Simulation summary

Q: What does DFT-r2SCAN give for ScInAl₂O₆ [No. 33]?
A: The net moment is 0.0 μB per atom.

Q: What does DFT-r2SCAN give for a (103) slab of PdSn₂ [No. 142]?
A: The surface energy is 0.7 J/m².

Q: What does derived from HSE06, and from the study of self-trapping (r²SCAN, with the carrier's self-interaction removed), with any spin-orbit correction give for Ba4Mo3O12(SeO3) [P1]?
A: The computed band gap, with any spin-orbit shift, less the depth of the self-trapped hole's level is 2.36 eV.

Q: What does r²SCAN+rVV10 give for CuS [Pbca]?
A: The energy of formation is -0.1 eV per atom.
In the lab, CuS (hexagonal, P63/mmc) shows a formation enthalpy of -53 kJ/mol.

Q: What does a hybrid's calculation of manganese's light (HSE06 ΔSCF on r²SCAN+U's structure, scaled to measurement) give for SrLaMgSbO₆ [No. 4]?
A: The energy of Mn²⁺'s emission is 1.88 eV.

Task: estimate the an optimally tuned hybrid (PBE-based, with a spin-orbit correction) result for ScSbO₄ [No. 14].
Answer: computed excess of the least direct gap over the band gap, by the optimally tuned hybrid 0.00 eV

Task: estimate the DFT-r2SCAN result for CaMoS₄ [No. 12].
Answer: net moment 0.0 μB per atom

Task: estimate the r²SCAN+rVV10 result for Tl₂Ho₅In(AsO₄)₈ [No. 25].
Answer: energy of formation -2.2 eV per atom

Task: estimate the DFT-r2SCAN result for Hg3Ga2S6 [P31] (no spin).
Answer: energy of formation -0.5 eV per atom

Q: What does DFT-r2SCAN give for Sr3Sc2Si3O12 [Ia-3d]?
A: The volume is 12 Å³ per atom.

Q: What does DFT-HSE06 give for MgCdPtO4 [P1]?
A: The computed least direct gap is 2.68 eV and the computed band gap with spin-orbit coupling is 2.61 eV.

Task: estimate the DFT-r2SCAN result for CaGeO₃ (calcium metagermanate) [No. 88].
Answer: density 4.41 g/cm³, energy above competing phases -9 meV/atom and cohesive energy 5.43 eV/atom
Experiment gives it a density of 4.44 g/cm³ (garnet).

Task: estimate the DFT-r2SCAN result for BiPd₂Te₂ [No. 194].
Answer: bulk modulus 39 GPa

Q: What does DFT-r2SCAN give for a (123) slab of MgAl₂SnN₄ [No. 82] (remark: may be polar)?
A: The surface energy is 2.5 J/m².

Task: estimate the DFT-PBEsol result for LaRuOsSi₂ [No. 119].
Answer: mean energy of a set of vacancies 3.03 eV

Task: estimate the derived from HSE06, and from the study of doping limits (r²SCAN+rVV10, against HSE06's band edges) result for Cu₅Al₂₅TeS₃₉ [No. 1].
Answer: span between the two doping limits 1.04 eV

Q: What does DFT-r2SCAN give for Mg₂GeO₄ (magnesium orthogermanate) [No. 227]?
A: The density is 4.39 g/cm³, the energy above competing phases is -18 meV/atom and the cohesive energy is 5.23 eV/atom.
Measurements on it find a density of 4.389 g/cm³ (spinel, single crystal, 298 K).

Task: estimate the r²SCAN+rVV10 result for BaLa8 [P-3].
Answer: energy of formation 0.0 eV per atom

Q: What does r²SCAN+rVV10 give for In3SbS2 [Pmn21]?
A: The volume is 25 Å³ per atom.

Task: estimate the band alignment (HSE06, as a correction to r²SCAN) result for a (011) slab of Sr₄La₂Bi₂Mg₃NiTa₂Sb₂O₂₄ [No. 2] (against: InP) (remark: from the mean of two faces 1.0 eV apart; about 1.5 eV less on a face of like energy).
Answer: barrier for electrons from InP by HSE06 3.62 eV

Task: estimate the DFT-r2SCAN result for C49-titanium disilicide.
Answer: density 4.07 g/cm³, energy above competing phases -14 meV/atom, cohesive energy 5.21 eV/atom and states at Fermi level 0.24 per eV per atom
Measurements on TiSi2 (Cmcm) find a density of 3.9 g/cm³ (C49).

Task: estimate the DFT-r2SCAN result for the (20-3) surface of Mg3Pt3Au2B [C2/m].
Answer: work function 4.2 eV

Q: What does G0W0 from r²SCAN give for CdTe₂ [No. 205] (start: r²SCAN)?
A: The least direct gap by G0W0 from r2SCAN is 1.39 eV and the excess of the least direct gap over the band gap by G0W0 from r2SCAN is 0.27 eV.

Q: What does DFT-r2SCAN give for InGaTa4Te4 [Pbam]?
A: The bulk modulus is 30 GPa.